Zn2Au4YLa5 (space group I4mm, no. 107)
functional: DFT-PBEsol
atomic volume: 24.9 Å3/atom

Ga3RuBa (space group I4mm, no. 107)
functional: MACE-MPA-0 (machine-learned potential)
minimum optical phonon frequency ω_min at the Γ point (imaginary modes negative): 66.81 cm^-1

CuRh2Hf (space group P4/mmm, no. 123)
functional: DFT-PBEsol
remark: without LO-TO splitting
highest Γ-point phonon frequency: 218 cm^-1

Al5PtIn (space group P4/mmm, no. 123)
functional: MACE-MPA-0 (machine-learned potential)
remark: without LO-TO splitting
highest Γ-point phonon frequency: 281 cm^-1

B19 IrMo, +2% biaxial strain in the (001) plane, other dimensions held
functional: MACE-MPA-0 (machine-learned potential)
energy relative to the unstrained structure: 28.29 meV atom⁻¹
average in-plane normal stress (+ tensile, − compressive): 14.19 GPa

W7Ge (space group Pm-3, no. 200)
functional: rVV10
E_form: 0.19 eV atom⁻¹

AlAg2Sr2 (space group Immm, no. 71)
functional: MACE-MPA-0 (machine-learned potential)
atomic volume: 27.8 Å3/atom

WInN3 (space group R3c, no. 161)
functional: SevenNet-0 (machine-learned potential)
atomic volume: 12.2 Å3/atom

ZnAu2SiS4 (space group Pmn21, no. 31)
functional: PET-OMat-S+D3(BJ) (machine-learned potential)
atomic volume: 20.2 Å3/atom

In3Ni2 (space group P-3m1, no. 164)
functional: DFT-PBEsol
E_form: -0.20 eV atom⁻¹
measured: formation enthalpy -103.6 kJ/mol, or -0.2147 eV/atom (298.15 K, experimental value quoted from Schmid)

diamond-cubic Ge, at 2 GPa
functional: r2SCAN+D3(BJ)
atomic volume: 22.0 Å3/atom
measured: Ge (Fd-3m) at ambient pressure: volume 22.64 Å³/atom (298 K, diffraction)

Ge9Si (space group I-4)
functional: DFT-PBEsol
E_form: 0.00 eV atom⁻¹